With PET-MAD-S 1.6 (machine-learned potential), we obtain for B1 ScS (+1% (111) biaxial strain) an E_strained − E_unstrained of 1.841 meV/atom and an average in-plane stress (σxx + σyy)/2 (tensile > 0) of 1.607 GPa. Experimentally, NbB2 (P6/mmm) has a Young's modulus of 630 GPa. Calculations on AlB2-type NbB2 with DFT-PBEsol yield a DOS within ~0.2 eV of EF of 0.336 states/eV per atom, a mean carrier speed at the Fermi energy of 8.287 10⁵ m/s, a modulus of rigidity (Hill average) of 220.0 GPa, a polycrystalline Young's modulus (Hill) of 531.4 GPa, an elastic stiffness coefficient c11 of 619.6 GPa and an elastic stiffness coefficient c12 of 123.8 GPa. Experimentally, ZnSe (F-43m) has a band gap of 2.7 eV (p-type). With GLLB-SC, we obtain for zinc-blende ZnSe a computed smallest direct gap of 2.364 eV. When SrS (Fm-3m) is measured, the density is 3.643 g/cm³ and a = 6.02 Å (298 K). With DFT-PBEsol, we obtain for rock-salt SrS (Fm-3m) a mass density of 3.715 g/cm³, a mean nearest-neighbor separation of 2.991 Å, a cell length a of 5.981 Å and a ⟨d⟩ from the S site to its 6 NNs of 2.991 Å. With PBE0@PBE, we obtain for SrMg2Sb2 (P-3m1, trigonal) a computed smallest direct gap of 2.767 eV. With DFT-PBEsol, we obtain for In2GaP2As (I-4m2, tetragonal) an E_form of -0.23 eV atom⁻¹. With PBE+D3(BJ), we obtain for MgCd2Te3 (I-4m2, tetragonal) an electron effective mass of 0.11 m₀. Calculations on β-Sn (I41/amd, tetragonal) (+1.5% (001) biaxial strain) with GFN1-xTB (tight binding) yield an E_strained − E_unstrained of 8.176 meV/atom and an average in-plane stress (σxx + σyy)/2 (tensile > 0) of 3.591 GPa. Calculations on beta-Li3Sb with DFT-PBEsol yield a modulus of rigidity (Hill average) of 27.64 GPa, a polycrystalline Young's modulus (Hill) of 65.10 GPa, an elastic stiffness coefficient c11 of 48.38 GPa, an elastic stiffness coefficient c12 of 26.32 GPa and an elastic stiffness coefficient c44 of 50.19 GPa. Calculations on Mg2TeSe (Cm) with GLLB-SC yield a hole effective mass mh* harmonically averaged over directions of 0.683 m₀. Calculations on TiPtSi (F-43m, cubic) with DFT (LDA) (remark: doubtful: it includes the strain energy of another functional's geometry) yield an E_form of -1.00 eV atom⁻¹. Experiment gives unstrained BP (adamantine, F-43m) a band gap of 2.0 eV (300 K). Calculations on zinc-blende BP (-1% [110] uniaxial strain) with DFT-HSE06 yield a computed band gap of 2.03 eV. Experiment gives unstrained SnS2 (P-3m1) a smallest direct gap of 2.88 eV (optical measurement). Calculations on 2H-SnS2 (+1.5% (0001) biaxial strain) with PBE+D3(BJ) (remark: doubtful: the cell may not be fully relaxed) yield a computed smallest direct gap of 1.310 eV. With DFT (LDA), we obtain for HgZnP (F-43m, cubic) a DOS within ~0.2 eV of EF of 0.565 states/eV per atom and a mean carrier speed at the Fermi energy of 6.989 10⁵ m/s. Experimentally, CdS (P63mc) at ambient pressure has a thermal conductivity of 20 W/(m K) (283 K, handbook value). Calculations on hawleyite (CdS) (pressurized to 0.5 GPa) with DFT-PBEsol yield a Tr(κL)/3 at 300 K of 15.33 W m-1 K-1 and a mean phonon thermal conductivity κph at 300 K, excluding phonon-isotope scattering of 16.17 W m-1 K-1. With r2SCAN+D3(BJ), we obtain for ScP2 (P6/mmm) a V/N of 16.2 A^3/atom. Calculations on half-Heusler TiNiGe (F-43m) with DFT-PBE yield a modulus of rigidity (Hill average) of 83.14 GPa, a polycrystalline Young's modulus (Hill) of 209.5 GPa, an elastic stiffness coefficient c11 of 238.9 GPa, an elastic stiffness coefficient c12 of 98.50 GPa and an elastic stiffness coefficient c44 of 93.08 GPa. With PBEsol+D3, we obtain for rock-salt SrO (Fm-3m, cubic) (-1% (111) biaxial strain) a hole effective mass mh* harmonically averaged over directions of 0.790 m₀, an E_strained − E_unstrained of 2.009 meV/atom and an average in-plane stress (σxx + σyy)/2 (tensile > 0) of -1.978 GPa. With PET-OMAD-S (machine-learned potential), we obtain for ZrTaNb2N4 (P-6m2) an elastic stiffness coefficient c44 of 161.1 GPa, a polycrystalline Poisson's ratio ν (Hill average) of 0.265, a vL (polycrystal) of 7.018 km s⁻¹, an aggregate shear-wave velocity VS of 3.966 km s⁻¹ and a ΘD (elastic) of 595.3 K. With revTPSS, we obtain for CaMo2As2 (I4/mmm) (remark: doubtful: it includes the strain energy of another functional's geometry) an E_form of -0.43 eV atom⁻¹. Calculations on InScN2 (P3m1) with PET-MAD-S 1.6 (machine-learned potential) yield an elastic stiffness coefficient c44 of 53.82 GPa, a polycrystalline Poisson's ratio ν (Hill average) of 0.340, a vL (polycrystal) of 6.122 km s⁻¹, an aggregate shear-wave velocity VS of 3.013 km s⁻¹ and a ΘD (elastic) of 408.7 K. In experiments on unstrained GaN (wurtzite, P63mc), the band gap is 3.5 eV (300 K). Calculations on wurtzite GaN (P63mc, hexagonal) (-1.5% (0001) biaxial strain) with DFT (LDA) yield a computed smallest direct gap of 2.213 eV. Calculations on NaTl-type LiGa (-3% equibiaxial strain in (001), other strain components zero) with DFT-PBE yield an E_strained − E_unstrained of 8.457 meV/atom and an average in-plane stress (σxx + σyy)/2 (tensile > 0) of -3.292 GPa. With DFT-PBEsol, we obtain for rock-salt BaTe (Fm-3m, cubic) (+1% (110) biaxial strain) (remark: doubtful) an electron effective mass of 0.35 m₀.